Computed values

Ag4TeS7 (P1), +1.2% biaxial strain in the (001) plane
functional: r²SCAN
average volume per atom: 22.9 Å³ per atom

PdCuAl2 (P4/mmm)
functional: GGA-PBEsol
average volume per atom: 13.5 Å³ per atom

monoclinic AsS2 (C2)
functional: optB88-vdW
average volume per atom: 23.2 Å³ per atom

2H-molybdenum ditelluride, -1% biaxial strain in the (0001) plane
functional: r2SCAN+rVV10
average volume per atom: 25.4 Å³ per atom
measured: unstrained MoTe2 (P63/mmc): volume 24.96 Å³/atom (diffraction)

NiAs-type magnesium telluride (P63/mmc), -1.5% biaxial strain in the (11-20) plane
functional: MACE-MPA-0 (machine-learned potential)
average volume per atom: 26.1 Å³ per atom
measured: unstrained MgTe (P63mc): volume 32.42 Å³/atom (diffraction)

tetragonal Ba6InGaO10 (I-42m)
functional: r²SCAN
average volume per atom: 17.7 Å³ per atom

monoclinic La4Ga4O4Se3S5 (Pm)
functional: r²SCAN
average volume per atom: 19.3 Å³ per atom

monoclinic PdGeSe4 (P2/m)
functional: rVV10
average volume per atom: 23.0 Å³ per atom

cubic Co3Si (Pm-3m)
functional: HSE
average volume per atom: 11.5 Å³ per atom

AlB4N3P2 (R3m), -3% biaxial strain in the (0001) plane
functional: GGA-PBEsol
average volume per atom: 8.6 Å³ per atom

rhombohedral Li4NI (R-3m)
functional: PET-MAD-S 1.6 (machine-learned potential)
average volume per atom: 15.7 Å³ per atom

GdYBi (I4/mmm)
functional: GGA-PBEsol
average volume per atom: 28.3 Å³ per atom

tetragonal lanthanum aluminum germanide (I41md)
functional: r²SCAN
average volume per atom: 23.6 Å³ per atom
measured: volume 23.23 Å³/atom (diffraction)

hexagonal CaZnAl (P-62m)
functional: r2SCAN+SOC
average volume per atom: 21.2 Å³ per atom

monoclinic AgCoS2 (C2/m)
functional: r²SCAN
average volume per atom: 17.2 Å³ per atom

cubic B4AsN3 (P-43m)
functional: r²SCAN
average volume per atom: 7.7 Å³ per atom

InAlPSb (Pmm2)
functional: SevenNet-l3i5+D3(BJ) (machine-learned potential)
average volume per atom: 27.1 Å³ per atom

tetragonal CaPdAl6 (P4/mmm), -1.6% biaxial strain in the (001) plane
functional: HSE
average volume per atom: 19.1 Å³ per atom

monoclinic chlorine monofluoride (P21/c), at 3 GPa
functional: HSE06+D3
average volume per atom: 17.0 Å³ per atom

Cu3ScIn2O6 (C2/m)
functional: r²SCAN
average volume per atom: 13.5 Å³ per atom

full-Heusler TiRu2Si
functional: PET-OMAD-S (machine-learned potential)
average volume per atom: 13.1 Å³ per atom

monoclinic lanthanum niobate (C2/m)
functional: GGA-PBEsol
average volume per atom: 16.5 Å³ per atom
measured: LaNbO4 (C2/c): volume 13.85 Å³/atom (diffraction)

orthorhombic GaAl5P3As3 (Pmm2)
functional: GGA-PBEsol
average volume per atom: 21.6 Å³ per atom

orthorhombic Y4AsBi2Sb (Cmmm)
functional: GGA-PBEsol
average volume per atom: 28.2 Å³ per atom